Computed values

vdW-DF-cx run on rhombohedral Ti₂ZrB₆ [No. 166], at the lattice parameters of Ti₂GaB₆ finished: electronic density of states near the Fermi level (within about 0.2 eV) = 0.129 states/eV per atom
r2SCAN run on monoclinic Ga₄In₃SbAs₆ [No. 8] finished: volume per atom = 25.9 Å^3/atom
PBEsol run on tetragonal MgAs₂ [No. 98], external pressure of 3 GPa finished: volume per atom = 22.2 Å^3/atom
HISS run on CaAuRuSi2 [I-4m2] finished: electronic density of states near the Fermi level (within about 0.2 eV) = 0.218 states/eV per atom, isotropic shear modulus μ (Hill approximation) = 91.70 GPa, aggregate Young's modulus Y (VRH) = 225.3 GPa, elastic stiffness coefficient c11 = 245.9 GPa, elastic stiffness coefficient c12 = 105.7 GPa, elastic stiffness coefficient c13 = 74.68 GPa
SG4 run on CdZnSe2 [Pmc21] finished: lowest optical phonon frequency at Γ (imaginary shown as negative) = 33.71 1/cm
LDA run on monoclinic HgSbO₂I [No. 11] (remark: doubtful: it includes the strain energy of another functional's geometry) finished: formation energy from the elements = -0.93 eV per atom
r2SCANh run on MgYNO [P4/mmm] finished: theoretical lowest direct band-gap energy E_dir = 2.221 eV
r2SCAN run on MnP-type WP [Pnma], -2% biaxial strain in the (010) plane finished: first-shell P bond distance (max.) = 2.771 angstrom, out-of-plane strain ε_⊥ for the (010) orientation = 1.927 %
GW (G0W0 from r2SCAN) run on hexagonal SrTe [No. 194], uniaxial strain ε = +2.4% along [112̄0] finished: theoretical lowest direct band-gap energy E_dir = 3.540 eV [experimental value: unstrained SrTe (Fm-3m): smallest direct gap 3.6 eV (optical spectroscopy)]
DD-PBE0 run on orthorhombic ZnCaBaTe₃ [No. 63], shear strain of +4.5% between the [001] and [100] directions finished: theoretical energy band gap = 2.17 eV
v2-sregTM run on hexagonal Zn₂V [No. 191] (remark: not the ground state; doubtful) finished: electronic density of states near the Fermi level (within about 0.2 eV) = 0.828 states/eV per atom, Fermi-surface average of v_F = 2.002 10⁵ m/s
r2SCAN run on orthorhombic VLi₂I₃F [No. 71] finished: theoretical energy band gap = 0.81 eV
r2SCAN run on tetragonal TaTlRb₂Se₄ [No. 121] (remark: without LO-TO splitting) finished: highest phonon wavenumber at q = 0 (without LO–TO splitting) = 272 1/cm
PBEsol run on TiPdRhGa [I-4m2] finished: electronic density of states near the Fermi level (within about 0.2 eV) = 0.509 states/eV per atom, Fermi-surface average of v_F = 2.222 10⁵ m/s, isotropic shear modulus μ (Hill approximation) = 68.88 GPa, aggregate Young's modulus Y (VRH) = 185.4 GPa, elastic stiffness coefficient c11 = 243.7 GPa, elastic stiffness coefficient c12 = 189.6 GPa
LDA run on rhombohedral BiCsSTe [No. 160] (remark: without LO-TO splitting) finished: highest phonon wavenumber at q = 0 (without LO–TO splitting) = 210 1/cm
HSE06 run on ZnGeO₃ ilmenite (remark: doubtful: it includes the strain energy of another functional's geometry) finished: formation energy from the elements = -1.68 eV per atom